Task: estimate the r²SCAN result for Ba2AgO2F (R-3m).
Answer: electrons per atom (filled shells, Ag 4d) 9.7, band centre from the valence band top (filled shells, Ag 4d) -2.70 eV, electrons per atom (filled shells, Ba 5p) 5.8, band centre from the valence band top (filled shells, Ba 5p) -11.03 eV, electrons per atom (filled shells, O 2p) 5.4 and band centre from the valence band top (filled shells, O 2p) -1.45 eV

Q: What does r²SCAN + spin-orbit coupling give for ZnSnF6 (P-31c)?
A: The valence spin splitting is 0.00 meV, the valence spin splitting coefficient α is 0.00 eV Å, the conduction spin splitting is 0.00 meV and the conduction spin splitting coefficient α is 0.00 eV Å.

Q: What does r²SCAN give for Zr2Ir2In (P4/mbm)?
A: The electrons per atom (filled shells, In 5p) is 2.3 and the band centre from the Fermi level (filled shells, In 5p) is -3.04 eV.

Task: estimate the r²SCAN result for Fe2IrPd (Pmmm).
Answer: energy of formation -0.2 eV/atom

Task: estimate the r²SCAN + spin-orbit coupling result for (C6H8N4)Cl2 (C2/m).
Answer: r2SCAN gap with the coupling 2.91 eV

Task: estimate the r²SCAN result for Hf3Zn2Ga4 (C2/m).
Answer: states at the Fermi level 0.20 per eV per atom

Q: What does r²SCAN give for Ba2Pd2Ge (Fdd2)?
A: The electrons per atom (filled shells, Ge 4p) is 3.6 and the band centre from the Fermi level (filled shells, Ge 4p) is -2.40 eV.

Task: estimate the r²SCAN result for CaFe4As3 (Pnma).
Answer: volume 17 Å³/atom
Experiment gives it a volume of 15.99 Å³/atom (100 K, diffraction).